Computed values

crystal & space group & case & theory & calculated energy gap [eV] & measured \\
\hline
tetragonal Ga3AlSb4 & P-4m2 & - & PBEsol & 0.3 & - \\
anti-K2NiF4-type Ca4Sb2O & - & - & LC-ωPBE & 5.8 & - \\
hexagonal PdIn & P63/mmc & cell parameters taken from AuIn & r²SCAN & 0.0 & unstrained PdIn (B2, Pm-3m): band gap 0 eV (a metal, no gap) \\
SrZrN2 & R-3m & +3.6% biaxial strain in the (0001) plane, other dimensions held & r²SCAN0 & 2.2 & - \\
YTi2N3 & I4/mmm & - & r²SCAN & 0.0 & - \\
orthorhombic Al4GaSb4As & Imm2 & - & PBEsol & 0.6 & - \\
orthorhombic Zr4TaAl & Amm2 & - & r²SCAN+rVV10 & 0.0 & - \\
monoclinic Ba2BiSbO6 & - & +1% uniaxial deformation along [100] & HSE06 & 2.8 & - \\
orthorhombic Tl2PdCl3Br & Amm2 & - & LC-ωPBE+SOC & 7.0 & - \\
Na3As-type Na3Sb & - & under an applied pressure of 8 GPa & TPSSh & 1.7 & Na3Sb (hexagonal, P63/mmc): band gap 1.1 eV (n-type photocathode) \\
monoclinic Pb2Sn2Se2STe & Cm & - & r²SCAN & 0.5 & - \\
MgO & R3m & on the lattice of ZnO & HSE06 & 5.2 & unstrained MgO (rocksalt, Fm-3m): band gap 7.5 eV (approximate value) \\
fluorite-type SrCl2 & Fm-3m & (111) in-plane biaxial strain of +2.4%, no out-of-plane cell relaxation & evGW0@r²SCAN & 7.9 & unstrained SrCl2 (Fm-3m): band gap 7.5 eV (Cl K and L2) \\
Zn2AlBiO6 & R3 & -3% biaxial strain in the (11-20) plane, other dimensions held & HSE06 & 2.6 & - \\
zincblende SiGe & - & - & SOGGA11-X & 2.8 & Si0.5Ge0.5 (alloy, amorphous): optical gap 1.43 eV (film, hydrogenated a-Si,Ge:H, about 50 at.% Ge, magnetron sputtered, Tauc plot) \\
cubic CdSe & F-43m & (110) biaxial strain, ε = -1% & GLLB-SC & 1.4 & unstrained CdSe (zincblende, F-43m): band gap 1.7 eV (300 K) \\